KDyP2O7·2H2O (P21/c): theory against experiment

Volume
- measured: 12.06 Å³/atom (293 K, diffraction)
- calculated, r2SCAN: 12.22 Å³/atom